According to PET-MAD-S 1.6 (machine-learned potential), orthorhombic NaIn<sub>2</sub>Cl<sub>3</sub> in Immm, No. 71 has a ΔH<sub>f</sub> of -1.29 eV per atom.
At the DFT (PBEsol) level, cubic ZrSi in F-43m, No. 216 shows a ΔH<sub>f</sub> of 0.48 eV per atom. Experimentally, ZrSi (phase not stated) has a formation enthalpy of -155 kJ/mol (298 K).
According to SOGGA, HfMo3N4 in Pm-3m has a DOS within ~0.2 eV of E<sub>F</sub> of 0.708 states/eV per atom.
According to PET-OMAD-S (machine-learned potential), trigonal Ru<sub>3</sub>Si<sub>2</sub> in P-3m1, No. 164 has an elastic tensor component C<sub>44</sub> of 63.24 GPa, a Poisson's ratio (Voigt–Reuss–Hill average) of 0.358, a polycrystalline longitudinal sound velocity of 5.958 km s⁻¹, a polycrystalline shear wave velocity of 2.800 km s⁻¹ and a θ<sub>D</sub>^el of 392.1 K.
At the OFR2 level, GaSnSb in P-3m1 (+3% uniaxial strain along [1-100], other dimensions held) shows a DOS within ~0.2 eV of E<sub>F</sub> of 0.033 states/eV per atom, a strain energy of 6.654 meV/atom and a uniaxial stress (+ tensile, − compressive) of 2.358 GPa.
At the MS2 level, rhombohedral CdAlSbSe in R3m, No. 160 shows a ΔH<sub>f</sub> of -0.44 eV per atom.
According to r²SCAN+rVV10, cubic TiAgCu<sub>4</sub> in F-43m, No. 216 has a ΔH<sub>f</sub> of -0.04 eV per atom.
According to HSE06 hybrid DFT, Pd5Tl in Cmmm has a ΔH<sub>f</sub> of -0.28 eV per atom.
At the HSE06 hybrid DFT level, tetragonal LaCu<sub>2</sub>GeSi in I4mm, No. 107 shows a DOS within ~0.2 eV of E<sub>F</sub> of 0.240 states/eV per atom, a G<sub>H</sub> of 65.48 GPa, an aggregate Young's modulus Y (VRH) of 162.0 GPa, an elastic tensor component C<sub>11</sub> of 189.9 GPa, an elastic tensor component C<sub>12</sub> of 43.64 GPa and an elastic tensor component C<sub>13</sub> of 76.18 GPa.
According to DFT-LDA, Sc3InAl2N6 in P-3m1 has an electron effective mass m* of 0.46 m₀.
According to DFT (PBEsol), triclinic AgAlCl<sub>3</sub>Br in P1, No. 1 has a lowest optical phonon frequency at Γ (imaginary shown as negative) of 26.98 1/cm, a mean high-frequency relative permittivity of 2.961 and an orientationally averaged refractive index in the long-wavelength limit of 1.721.
According to HSE06 hybrid DFT, cubic PtZnAgSb in F-43m, No. 216 (remark: without LO-TO splitting) has a highest-frequency Γ mode without LO–TO splitting of 115 1/cm.
At the SevenNet-0+D3(BJ) (machine-learned potential) level, hexagonal MgMoN<sub>2</sub> in P6<sub>3</sub>/mmc, No. 194 (+3% (0001) biaxial strain) shows an average volume per atom of 10.0 A^3/atom. As measured, unstrained MgMoN2 (P63/mmc) has a volume of 9.68 Å³/atom (298 K, diffraction).
According to HSE06 hybrid DFT, rhombohedral RbSbTe<sub>2</sub> in R3m, No. 160 has an electron effective mass m* of 0.16 m₀.
At the HSE06 hybrid DFT level, tetragonal RhCu<sub>2</sub>Ga in P4/mmm, No. 123 shows a DOS within ~0.2 eV of E<sub>F</sub> of 0.165 states/eV per atom, a ⟨v<sub>F</sub>⟩ of 8.601 10⁵ m/s, a G<sub>H</sub> of 74.15 GPa, an aggregate Young's modulus Y (VRH) of 193.8 GPa, an elastic tensor component C<sub>11</sub> of 234.9 GPa and an elastic tensor component C<sub>12</sub> of 165.4 GPa.
According to HISS, tetragonal Li<sub>3</sub>UO<sub>4</sub> in I4/mmm, No. 139 ([100] axis strained uniaxially by +1%) has a calculated electronic band gap of 5.15 eV.
According to SOGGA, monoclinic Sr<sub>3</sub>LaO<sub>4</sub> in C2/m, No. 12 has a ΔH<sub>f</sub> of -2.76 eV per atom.
At the MACE-MPA-0 (machine-learned potential) level, tetragonal VMn<sub>2</sub> in I4/mmm, No. 139 shows an elastic tensor component C<sub>44</sub> of 85.86 GPa, a Poisson's ratio (Voigt–Reuss–Hill average) of 0.294, a polycrystalline longitudinal sound velocity of 6.372 km s⁻¹, a polycrystalline shear wave velocity of 3.439 km s⁻¹ and a θ<sub>D</sub>^el of 500.6 K.
According to r2SCAN meta-GGA, orthorhombic Mo<sub>2</sub>W<sub>3</sub>C<sub>5</sub> in Amm2, No. 38 (using the Ta<sub>2</sub>W<sub>3</sub>C<sub>5</sub> cell parameters) has a mean nearest-neighbour distance of 2.220 Å and an average nearest-neighbor distance at the 6-coordinate Mo site of 2.235 Å.
According to DFT (PBEsol), orthorhombic Ag<sub>2</sub>ZnSiS<sub>2</sub>Te<sub>2</sub> in Fmm2, No. 42 (remark: without LO-TO splitting) has a highest-frequency Γ mode without LO–TO splitting of 419 1/cm.
At the LDA (VWN) level, tetragonal Ti<sub>2</sub>Ru in I4/mmm, No. 139 shows a DOS within ~0.2 eV of E<sub>F</sub> of 1.028 states/eV per atom and a ⟨v<sub>F</sub>⟩ of 3.019 10⁵ m/s.
According to HSE06 hybrid DFT, cubic Ta<sub>2</sub>CrCo in Fm-3m, No. 225 has a lowest optical phonon frequency at Γ (imaginary shown as negative) of 153.7 1/cm.
According to rVV10, ZrTiTe6 in Pm has an a-axis length of 6.014 Å, a b of 3.883 Å, a unit-cell edge length c of 10.19 Å, a ρ of 6.366 g/cm³, a mean nearest-neighbour distance of 2.907 Å and a β (conventional cell) of 97.45 degrees.
At the AM05 level, monoclinic Fe<sub>3</sub>Ni<sub>2</sub> in C2/m, No. 12 shows a total magnetic moment per atom of 1.76 μB/atom. Experiment gives Fe0.6Ni0.4 (alloy, Fm-3m) a saturation moment per atom of 1.78 μB (magnetisation).